{"compound": "Ru2CuO6", "space_group": "P42/mnm", "system": "neutral antisite Cu on the Ru sublattice, supercell size: 36 atoms", "method": "DFT-PBEsol", "density of states within about 0.4 eV of the Fermi level [states/eV per atom]": 0.605}
{"compound": "Hf2ZnN", "space_group": "R-3m", "system": "(11-20) surface plane, film thickness 9.6 Å", "method": "DFT-HSE06", "calculated band gap [eV]": 0.00}
{"compound": "NiPtCu12", "space_group": "P-1", "method": "DFT-r2SCAN", "mean distance from Pt to its 12 nearest neighbours [Å]": 2.574}
{"compound": "InNbO4", "space_group": "Pnc2", "system": "Zn substituting for In, 1 in 4", "method": "DFT-r2SCAN", "calculated widest gap near the Fermi level [eV]": 3.429, "calculated gap between filled and empty levels [eV]": 0.021}
{"compound": "Sn4GeTe5", "space_group": "I4", "system": "(100) surface, 4.9 Å film", "method": "DFT-PBEsol", "electron affinity [eV]": 4.05}
{"compound": "PdNiAu6", "space_group": "I4/mmm", "system": "(100) surface plane, film thickness 8.1 Å", "method": "DFT-PBEsol", "work function [eV]": 5.26}
{"compound": "Y3CuZn2", "space_group": "P4/mmm", "system": "(101) surface plane, film thickness 6.6 Å", "method": "HISS", "work function [eV]": 3.74}
{"compound": "Th3P4-type Pa3As4", "method": "rMS-RPBEl", "density of states within about 0.4 eV of the Fermi level [states/eV per atom]": 1.557}
{"compound": "Ti8Al2CN5", "space_group": "P-3m1", "system": "Zn-on-Al substitution, with 16.7% zinc", "method": "HSEsol", "density of states within about 0.4 eV of the Fermi level [states/eV per atom]": 0.273}
{"compound": "ordered MgTe0.25Se0.75", "space_group": "Pm-3m", "method": "M06-SX", "calculated band gap [eV]": 2.35}
{"compound": "Ti3Ta3C4Si2", "space_group": "P-3m1", "system": "neutral C interstitial, 48-atom cell", "method": "DFT-r2SCAN", "largest shift of a host atom [Å]": 0.085}
{"compound": "GaSF", "space_group": "P3m1", "method": "rVV10", "formation energy [eV/atom]": -1.54}
{"compound": "lead metaantimonate", "space_group": "P-31m", "method": "SCAN", "formation energy [eV/atom]": -1.58}
{"compound": "orthorhombic platinum silicide", "space_group": "Pnma", "system": "(110) surface plane, film thickness 4.5 Å", "method": "GAM", "work function [eV]": 4.88, "measured": "PtSi (Pnma): work function 4.97 eV"}
{"compound": "rhombohedral Bi", "space_group": "R-3m", "system": "Co substituting for Bi, 1 in 32", "method": "DFT-r2SCAN", "remark": "doubtful", "density of states within about 0.4 eV of the Fermi level [states/eV per atom]": 0.284}
{"compound": "Cu5Sn", "space_group": "Cmmm", "method": "vdW-DF3-opt2", "density of states within about 0.2 eV of the Fermi level [states/eV per atom]": 0.288}
{"compound": "Hf2SnGeO8", "space_group": "Pmmm", "system": "N substituting for O (next to 1 Hf and 2 Sn), 1 in 24", "method": "r²SCAN+rVV10", "net spin moment of the cell [μB]": 1, "largest spin moment on one atom [μB]": 0.741}
{"compound": "Ta4MnSi", "space_group": "P4/mcc", "system": "(101) surface plane, film thickness 7.8 Å", "method": "DFT-PBEsol", "density of states within about 0.2 eV of the Fermi level [states/eV per atom]": 1.028}
{"compound": "SnGeS2Se2", "space_group": "P21/m", "system": "ultrathin sheet, 2L", "method": "rev-vdW-DF2", "hole mass (harmonic mean over directions) [m_e]": 0.407}
{"compound": "Cd8GaP15", "space_group": "P1", "method": "DFT-HSE06", "lattice constant a [Å]": 7.474, "lattice constant b [Å]": 7.614, "lattice constant c [Å]": 10.03}
{"compound": "Au5Ag4Al", "space_group": "P4/mmm", "system": "(110) surface plane, film thickness 6.2 Å", "method": "PET-MAD-S 1.6 (machine-learned potential)", "surface energy [J/m2]": 1.01}
{"compound": "Pb2TiNbO6", "space_group": "P4/mmm", "method": "DFT-PBEsol", "density of states within about 0.4 eV of the Fermi level [states/eV per atom]": 0.270}
{"compound": "NaAgGaAlO4", "space_group": "I-4", "method": "vdW-DF3-opt2", "remark": "doubtful: the cell and its end members may not have kept one structure", "energy of mixing from Ag2GaAlO4 and Na2GaAlO4 in the I-4 structure [meV/atom]": 2.701}
{"compound": "CsCl2", "space_group": "I4/mmm", "system": "Sr-on-Cs substitution, 1-in-10 replacement", "method": "DFT (LDA)", "remark": "doubtful: it includes the strain energy of another functional's geometry", "substitution energy [eV]": -2.12}
{"compound": "Ba2MgAg2", "space_group": "P4/mbm", "system": "Li-on-Mg substitution, 1-in-6 replacement", "method": "DFT-HSE06", "density of states within about 0.4 eV of the Fermi level [states/eV per atom]": 0.609}
{"compound": "Hf3Zr3PdSb2", "space_group": "P31m", "system": "neutral antisite Hf on the Zr sublattice, supercell size: 27 atoms", "method": "DFT-r2SCAN", "mean outward shift of the defect site's first shell of neighbours [Å]": -0.008, "largest shift of a host atom [Å]": 0.019}
{"compound": "CrB2", "space_group": "R-3m", "system": "(11-20) surface, 8.7 Å film", "method": "DFT-PBEsol", "net magnetic moment [μB/atom]": 0.14}
{"compound": "Ga3Al2N3As2", "space_group": "R3m", "method": "DFT-r2SCAN", "formation energy [eV/atom]": -0.43}
{"compound": "cubic perovskite BaFeO3", "system": "vanadium-on-Fe substitution, 1-in-7 replacement", "method": "DFT-PBEsol", "substitution energy [eV]": -4.41}
{"compound": "B1 strontium oxide", "system": "W-on-Sr substitution, 1-in-16 replacement", "method": "vdW-DF-cx", "remark": "doubtful: it includes the strain energy of another functional's geometry", "substitution energy [eV]": 7.17}
{"compound": "MoSSe", "space_group": "P3m1", "system": "Bi substituting for Se (site 3 of 3), 1 in 12", "method": "HSE06+D3(BJ)", "remark": "doubtful: the k-mesh, or the interpolation on it, may be too coarse", "calculated widest gap near the Fermi level [eV]": 0.381, "net spin moment of the cell [μB]": 0.500, "largest spin moment on one atom [μB]": 0.125, "measured": "MoSSe (Janus 1H monolayer, P3m1): optical gap 1.75 eV (monolayer, 77 K, photoluminescence)"}
{"compound": "MgZn2O3", "space_group": "Pmn21", "system": "(010) surface plane, film thickness 9.6 Å", "method": "DFT-PBEsol", "surface energy [J/m2]": 1.39}